Calculated properties

cesium tin(IV) iodide double perovskite | revPBE+D3 | cell volume per atom 44 Å^3/atom; vs experimental value: volume 43.67 Å³/atom (293 K, diffraction)
Cu6La4MnS10 (P-1) | optB86b-vdW | calculated band gap 1.0 eV
mercury indium selenide (I-4) | B3LYP | cell volume per atom 32 Å^3/atom; vs experimental value: volume 28.00 Å³/atom (diffraction)
Ge3Ta5 (I4/mcm) | MACE-MPA-0 (a learned potential that was trained on PBE), at its own relaxed structure and not DFT's | formation energy per atom -0.4 eV per atom